Simulation summary

formula & symmetry & system & experiment & method & remark & result \\
\hline
Sc$_4$PtZnAlGa & R3m, No. 160 & - & - & DFT (PBEsol) & - & density of states within about 0.2 eV of the Fermi level 0.542 states/eV per atom \\
ScNaSnS$_4$ & Imma, No. 74 & lattice fixed to that of ScAgSnS$_4$ & - & HISS & - & computed band gap 2.09 eV \\
K$_2$Li$_2$TiSe$_4$ & C222, No. 21 & - & - & SevenNet-l3i5+D3(BJ) (machine-learned potential) & without LO-TO splitting & top optical phonon 460 cm-1 \\
ZnI$_2$ & - & atomically thin sheet & - & MS2 & - & ionization energy 6.32 eV \\
NaMoF$_6$ & Fm$\bar{3}$m, No. 225 & - & volume 17.19 Å³/atom (diffraction) & r2SCAN meta-GGA & - & volume 17.7 Å³/atom \\
Sr$_3$Ge$_2$O$_7$ & I4/mmm, No. 139 & - & - & HSE06 hybrid DFT & - & computed smallest direct gap 3.887 eV \\
Sn$_3$CuNi$_2$ & R$\bar{3}$c, No. 167 & - & - & MS2 & - & density of states within about 0.4 eV of the Fermi level 0.466 states/eV per atom \\
LiCu2F6 & P321 & - & - & PBEsol+D3(BJ) & - & net moment 0.00 μB/atom \\
In2Al5P6As & R3m & - & - & PET-OMAD-S (machine-learned potential) & - & shear modulus (Hill average) 36.37 GPa; Young's modulus (Hill average) 93.91 GPa; elastic constant C11 130.4 GPa; elastic constant C12 51.64 GPa; elastic constant C13 41.85 GPa; elastic constant C33 143.3 GPa \\
C$_{20}$Br$_{14}$N$_4$ & P$\bar{1}$, No. 2 & at 3 gigapascals & - & PET-OMat-S+D3(BJ) (machine-learned potential) & - & volume 16.3 Å³/atom \\
TaRuCoGa & F-43m & +2% biaxial strain in the (111) plane, other dimensions held & - & HISS & - & computed band gap 0.00 eV \\
Sr$_2$HgGe & Pm$\bar{3}$m, No. 221 & - & - & DFT (PBEsol) & - & computed band gap 0.00 eV \\
MoTe2F & R-3m & - & - & PET-OMat-S (machine-learned potential) & - & elastic constant C11 82.00 GPa; elastic constant C12 21.83 GPa; elastic constant C13 64.25 GPa; elastic constant C33 236.2 GPa; elastic constant C44 -15.17 GPa \\
Ta$_5$Mn$_3$ & P4/mmm, No. 123 & +0.75% uniaxial strain parallel to [001] & - & TM & - & density of states within about 0.2 eV of the Fermi level 0.339 states/eV per atom \\
WPd$_2$Au & R$\bar{3}$m, No. 166 & - & - & r2SCAN meta-GGA & - & density 15.67 g/cm³; mean distance to the nearest neighbour 2.748 Å; lattice constant a 2.807 Å; lattice constant c 27.65 Å; mean distance from the W site to its 12 nearest neighbours 2.768 Å \\
In$_4$CaBi$_2$ & C2/m, No. 12 & - & - & DFT (PBEsol) & - & density of states within about 0.2 eV of the Fermi level 0.526 states/eV per atom \\